HgW2S4 (R3); r2SCAN+rVV10; volume: 20 Å³/atom
Pb2ZnSeF4 (Imm2); r2SCAN; volume: 19 Å³/atom
YHf2Re6 (P6_3/mmc); r2SCAN; volume: 18 Å³/atom
K3Ba2La3Pt4Zn4C12 (P-3m1); r2SCAN+rVV10; volume: 20 Å³/atom
(H3O)NO3 (R3); r2SCAN+rVV10; volume: 9 Å³/atom [measured: (H3O)NO3 (Pna21): volume 9.20 Å³/atom (diffraction)]
Bi2Mg16O19 (Aem2); r2SCAN+U; volume: 10 Å³/atom
triclinic Mg2B2O5; HSE06; volume: 10 Å³/atom [measured: volume 9.57 Å³/atom (diffraction)]
CrCoB8 (P2_12_12); r2SCAN; volume: 7 Å³/atom
Ni3P-type Ta3Ge; r2SCAN; volume: 17 Å³/atom
Ag3Zn4 (P6_3/m); r2SCAN; volume: 15 Å³/atom
Li3BiNi2O6 (Fddd); r2SCAN+U; volume: 10 Å³/atom
Zn8Al7GeSiP7S8 (R3m); r2SCANh; volume: 20 Å³/atom